PBE gives Mn3Cu3Sn2 (P-6m2, no. 187) a cell volume per atom of 14.7 Å^3/atom. PBEsol gives Ru2Ni2CuAl5 (P2/m, no. 10) (-1.2% uniaxial strain along [001]) a cell volume per atom of 12.5 Å^3/atom. PET-MAD-S 1.6+D3(BJ) (machine-learned potential) gives ordered In0.75Al0.25N (C2/m, no. 12) (-1% uniaxial strain along [010]) a cell volume per atom of 11.3 Å^3/atom. MACE-MPA-0 (machine-learned potential) predicts that Cd3S2Se (P3m1, no. 156) (-1% uniaxial strain along [0001]) has a cell volume per atom of 27.4 Å^3/atom. SCAN predicts that HCdOBr (P6_3mc, no. 186) has a cell volume per atom of 16.3 Å^3/atom. MACE-MPA-0 (machine-learned potential) gives PbSi3O8 (Cmmm, no. 65) a cell volume per atom of 9.5 Å^3/atom. PET-OMat-S (machine-learned potential) gives ordered Zr0.25Ti0.75O2 (Immm, no. 71) a cell volume per atom of 11.3 Å^3/atom. Experimentally, unstrained Cd2Mn3O8 (C2/m) has a volume of 11.22 Å³/atom (diffraction). PET-OMat-S (machine-learned potential) predicts that Cd2Mn3O8 (C2/m, no. 12) (+1.5% biaxial strain in the (010) plane) has a cell volume per atom of 12.1 Å^3/atom.